Calculated properties

suredaite (SnPbS3), (1 0 3) surface by r²SCAN+rVV10 => surface formation energy 0.42 J/m2
ZnMgO2 [Pmc21] by DFT-r2SCAN => mean atomic volume 11.8 Å³ per atom
Ga2GeO5 [I41/amd] by DFT-r2SCAN => κ_lat along the a axis at 300 K from the phonon Boltzmann equation in r2SCAN 5.53 W/m·K, κph(300 K) parallel to b from the Peierls–Boltzmann equation at the r²SCAN level 5.53 W/m·K, lattice thermal conductivity along [001] at 300 K obtained by solving the BTE with r2SCAN force constants 2.20 W/m·K, phonon mean free path at which the normalized cumulative κL reaches 0.5 (BTE with r2SCAN, T = 300 K) 6.1 nm, isotopically pure average lattice thermal conductivity at 300 K (r2SCAN, BTE) 4.43 W/m·K, 4ph scattering rate Γ_4ph normalised by the total rate for heat-carrying modes at 300 K (BTE with r2SCAN force constants) 18.2 %
Ta2S3 [P21/m] by r²SCAN+rVV10 => formation energy per atom -1.18 eV atom⁻¹
Th4Ge3S [R-3m] by DFT-r2SCAN => width of the energy window where the principal components of Re ε differ in sign 0.00 eV, C* (CIE L*C*h) 1, perceptual lightness L* 71, CIELAB red–green component 0.00, yellowness (b*) 1, minimum plasma frequency over polarization directions 2.93 eV
Sr2SiS4 [P21/m] by DD-r²SCANH with spin-orbit coupling => calculated band gap Eg 4.77 eV; vs measured: band gap 4.35 eV (monoclinic P21/m, powder, diffuse reflectance)
La2Sr2O5 [Cmcm], (1 3 2) surface by DFT-r2SCAN => surface formation energy 0.81 J/m2
SnPdLa [Pnma], (2 0 1) surface by DFT-r2SCAN (remark: perhaps lowered by a distortion) => surface formation energy 0.99 J/m2
Ca2Li2Si5O13 [P-1] by DFT-r2SCAN => net spin moment 0.00 Bohr magnetons per atom
iridarsenite (iridium diarsenide) by DFT-r2SCAN => calculated direct band gap 1.20 eV
K6PbSe4 [P63mc], (10-10) surface by r²SCAN+rVV10 => IP 2.97 eV
Zr3GeO8 [I-42m] by DFT-r2SCAN => r2SCAN Boltzmann-transport lattice thermal conductivity κl along the best-conducting direction at 300 K 4.91 W/m·K